compound  space group  system  theory  remark  volume [Å³ per atom]  lab value
TiHfN2  R-3m  under 8 GPa pressure  PBEsol  -  10.2  -
C4H5N3O2  P1  at 2 GPa  r2SCAN+D3(BJ)  -  8.4  C4H5N3O2 (P1) at ambient pressure: volume 9.69 Å³/atom (105 K, diffraction)
Ru9Ni  P-6m2  biaxially strained by -1.2% in the (0001) plane  r2SCAN  -  13.1  -
C2As2F12N2Te4  P21/c  under 2 GPa pressure  r2SCAN+D4  -  16.8  -
La3AuN3  P4/mmm  +0.75% uniaxial strain along [100]  SOGGA  -  17.8  -
Mg2SnZnO4  P2/m  under 8 GPa pressure  PBEsol  -  10.7  -
Ne  Fm-3m  -  PET-MAD-S 1.6+D3(BJ) (machine-learned potential)  -  16.9  -
LaCoIr  Imma  -  HSE06  -  17.2  -
W3ZrS7Te  P3m1  under 2 GPa pressure  GFN1-xTB (tight binding)  -  17.7  -
Ni4CrSe8  F-43m  -  PET-OMat-S (machine-learned potential)  not the ground state  19.7  -
Sr2RhZn  P21/m  -  PBEsol  -  27.1  -
L10 PtFe  P4/mmm  biaxially strained by +0.8% in the (001) plane  r2SCAN+rVV10  not the ground state  13.9  unstrained PtFe (P4/mmm): volume 13.70 Å³/atom (diffraction)
Mg4Pt2GaPb  P-6m2  -  PBEsol  -  19.1  -
MgPt2  Pnma  -  r2SCAN  -  15.4  -
BeCaTe2  I-42d  -  MACE-MPA-0 (machine-learned potential)  -  29.1  -
LaF3  P63/mmc  -1% strain applied along the [0001] axis  PBEsol  -  13.3  unstrained LaF3 (P63/mmc): volume 13.70 Å³/atom (diffraction)
Ta3Mo5  Imm2  -  BEEF-vdW  -  16.7  -
RhPdAs  P4/nmm  +1.6% uniaxial strain along [100]  PET-OMat-S (machine-learned potential)  -  16.0  -
InAl7As7Bi  Cm  -  HSE06  -  24.4  -
FeRh5Ni2  I4/mmm  -  PET-OMat-S (machine-learned potential)  -  12.9  -
Li2PbGeS3Se  Cmc21  Cm configuration, 39% heteroatomic pairs  PET-OMat-S (machine-learned potential)  -  22.1  -
CsRbCd2SbAs  Amm2  -  HSE06  -  33.8  -
Al5Sb4As  R-3m  -  HSE06  -  22.1  -
Ba5Hg  C2/m  -  HSE06  -  56.2  -